First-principles data

With optB88-vdW, we obtain for NbMoPt6 [P-6m2, No. 187] (-1% uniaxial strain along [0001]) a volume of 15.8 Å³/atom. Calculations on GaAlSbBi [P3m1, No. 156] (-1.5% biaxial strain in the (0001) plane) with DFT (PBE) yield a volume of 30.9 Å³/atom. Calculations on YSc2InN4 [I-4m2, No. 119] (-1% uniaxial strain along [001]) with DFT (PBEsol) yield a lowest optical phonon at the zone centre (negative if imaginary) of 136.4 cm⁻¹. With DFT (r2SCAN), we obtain for a two-dimensional crystal of ordered SnS0.5Se0.5 (remark: doubtful: it relaxed to a cell whose proportions differ from the given one's by over 8%; without LO-TO splitting) a top optical phonon of 285 cm-1. Calculations on ordered Hf0.5Zr0.5WP2 [Pmm2, No. 25] (-2.25% biaxial strain in the (010) plane) with DFT (r2SCAN) yield a volume of 15.7 Å³/atom. With DFT (r2SCAN), we obtain for TiTaCu6 [Pmm2, No. 25] (+1.2% shear strain between [100] and [001]) a mean distance to the nearest neighbour of 2.524 Å, a shortest distance from Ti to its first shell of neighbours of 2.565 Å and a longest distance from Ti to its first shell of neighbours of 2.753 Å. With SevenNet-0+D3(BJ) (machine-learned potential), we obtain for GaAlWO6 [P-421m, No. 113] a bulk modulus of 206 GPa. With SevenNet-0 (machine-learned potential), we obtain for Ga3AlN4 [Cm] (+3% uniaxial strain along [001]) an energy relative to the unstrained cell of 7.930 meV/atom and a uniaxial stress, positive in tension of 7.480 GPa. Calculations on Cd6Te5Se [P31m, No. 157] with DFT (PBE) yield a volume of 35.1 Å³/atom. With HSE06@PBE, we obtain for Na3ClI2 [P-3m1, No. 164] a calculated band gap of 4.18 eV. Calculations on SnO (tin monoxide) [Pmn21, No. 31] (+2.25% shear strain between [001] and [100]) with optB88-vdW yield a calculated band gap of 1.39 eV. In the lab, unstrained SnO (P4/nmm) shows a band gap of 0.7 eV. With DFT-LDA, we obtain for Co5SbO12 [C2/m, No. 12] a density of states within about 0.4 eV of the Fermi level of 0.710 states/eV per atom, a spin polarisation near the Fermi level of -48.68 % and a largest spin moment on one atom of 0.525 μB. Calculations on ordered AlAs0.5Sb0.5 [P4/mmm, No. 123] (on the lattice of Al2PSb) with WC yield a density of states within about 0.2 eV of the Fermi level of 0.493 states/eV per atom and a mean Fermi velocity of 6.464 10⁵ m/s. With EAM (force field), we obtain for NiW2 [Fm-3m, No. 225] a volume of 16.9 Å³/atom. Calculations on Fe2Co3Ag3 [Pmmm] with MACE-MPA-0 (machine-learned potential) yield a bulk modulus of 139 GPa. With PW91, we obtain for Pb2ZrTiO6 [P4mm] (remark: doubtful: it includes the strain energy of another functional's geometry) an energy of formation of -2.44 eV/atom.